When cubic Rb2CuRhF6 in Fm-3m is calculated with DFT-PBEsol, the lowest optical phonon at the zone centre (negative if imaginary) is 92.11 cm⁻¹.
When monoclinic SiH2Br2 in C2/c is calculated with rVV10 (remark: doubtful), the electron effective mass is 0.56 electron masses.
When hexagonal SrLa2Ag3Au3 in P-62m is calculated with PET-OMat-S (machine-learned potential), the shear modulus (Hill average) is 12.61 GPa, the Young's modulus (Hill average) is 35.19 GPa, the elastic constant C11 is 95.70 GPa, the elastic constant C12 is 78.54 GPa, the elastic constant C13 is 38.12 GPa and the elastic constant C33 is 53.88 GPa.
We ran N12 on LaSb in P4/mmm (remark: doubtful) and found that its density of states within about 0.2 eV of the Fermi level is 0.605 states/eV per atom and its mean Fermi velocity is 3.681 10⁵ m/s.
When tetragonal Na2SnBrI3 in I4mm is calculated with vdW-DF-C09, the electron effective mass is 0.15 electron masses.
When ScTaO4 in Pnc2 is calculated with DFT-HSE06, the energy relative to the P2/c order is 18.69 meV/atom.
When A15 Ti3Ir in Pm-3n is calculated with DFT-HSE06, the formation energy is -0.61 eV per atom.
When orthorhombic ScNi2Ga in Cmcm is calculated with DFT-HSE06, the calculated band gap is 0.00 eV.
We ran MN15 on wurtzite magnesium selenide in P63mc (-1.5% [11-20] uniaxial strain) and found that its calculated band gap is 4.74 eV. Experiment gives unstrained MgSe (zincblende, F-43m) a band gap of 4.0 eV.
When Mn2B in I4/mcm (at 2 GPa) is calculated with DFT-r2SCAN, the density of states within about 0.2 eV of the Fermi level is 0.780 states/eV per atom.
We ran DFT-r2SCAN on monoclinic Cd2As3I in C2/c and found that its lattice constant a is 8.525 Å, its lattice constant b is 9.679 Å, its lattice constant c is 8.052 Å, its density is 5.861 g/cm³, its mean distance to the nearest neighbour is 2.608 Å and its β of the conventional cell is 100.5 °. As measured, Cd2As3I (C2/c) has a = 8.436, b = 9.594, c = 7.952 Å (diffraction structure refinement, on the paper's own axes).
When tetragonal YPt3Ge in P4mm is calculated with r2SCAN+rVV10, the volume is 18.5 Å³ per atom.
We ran r2SCAN-L on monoclinic Sr2WTiO6 in C2/m (-2.4% [100] uniaxial strain) and found that its density of states within about 0.2 eV of the Fermi level is 0.287 states/eV per atom.
We ran revTPSS on CuCdAlS3 in Cm (remark: doubtful) and found that its hole mass (harmonic mean over directions) is 1.056 m_e.
When hexagonal AuZn5 in P-62m is calculated with DFT-PBEsol, the density of states within about 0.2 eV of the Fermi level is 0.169 states/eV per atom.
We ran DFT-PBEsol on cubic HfPdCdAl in F-43m and found that its volume is 17.3 Å³ per atom.
When K2SF2Cl4 in I4/mmm is calculated with SevenNet-l3i5 (machine-learned potential), the volume is 24.7 Å³ per atom.
We ran BEEF-vdW on trigonal Hg4Zn2Se5Te in P3m1 and found that its volume is 30.3 Å³ per atom.
When cubic Mn3Ga in Fm-3m (+1% isotropic strain within the (111) plane) is calculated with MACE-MPA-0 (machine-learned potential), the energy relative to the unstrained cell is 2.525 meV/atom and the mean in-plane stress, positive in tension is 3.206 GPa.
We ran DFT-PBEsol on Ta2Ni2AlIn in P-4m2 (remark: without LO-TO splitting) and found that its highest zone-center phonon is 322 cm⁻¹.
We ran PBEsol+DMFT on Rh2CoAl3 in P4/mmm and found that its largest lasting moment of a d shell in the paramagnet is 0.244 μB, its largest instantaneous moment of a d shell is 1.353 μB and its mass enhancement of the quasiparticles is 1.411.
We ran DFT-PBEsol on orthorhombic CrIn2Se2S2 in Imma (ferromagnetic) and found that its volume is 22.9 Å³ per atom.
When cubic LaCuO3 in Pm-3m (at a pressure of 4 GPa) is calculated with HSE12s, the density of states within about 0.2 eV of the Fermi level is 0.170 states/eV per atom.
We ran PET-OMAD-S+D3(BJ) (machine-learned potential) on orthorhombic BeZn3TeS3 in Amm2 (remark: without LO-TO splitting) and found that its highest zone-center phonon is 557 cm⁻¹.